Calculated properties

Calculations on Mn4Co5Zn (P4/mmm) with DFT (r2SCAN) yield an energy of formation of -0.07 eV per atom.
With DFT (r2SCAN), we obtain for tetragonal LaHfGe (I4/mmm, no. 139) an energy of formation of -0.68 eV per atom.
With r²SCAN+rVV10, we obtain for K3InBr6 (P21/c) an energy of formation of -1.61 eV per atom.
Calculations on Ti3V2B6 (Cmmm) with DFT (r2SCAN) yield an energy of formation of -0.95 eV per atom.
Calculations on orthorhombic NiPt (Pmma, no. 51) with DFT (r2SCAN) yield an energy of formation of -0.09 eV per atom. In the lab, NiPt (P4/mmm) shows a formation enthalpy of -19 kJ/mol (298 K, calorimetry).
Calculations on monoclinic La<sub>4</sub>Ni<sub>2</sub>Zn<sub>3</sub> (C2/m, no. 12) with DFT (r2SCAN) yield an energy of formation of -0.29 eV per atom.
With DFT (r2SCAN), we obtain for Ni6RuPt5 (Immm) an energy of formation of -0.07 eV per atom.
Calculations on Ba2As2Se5 (P21) with r²SCAN+rVV10 yield an energy of formation of -1.22 eV per atom.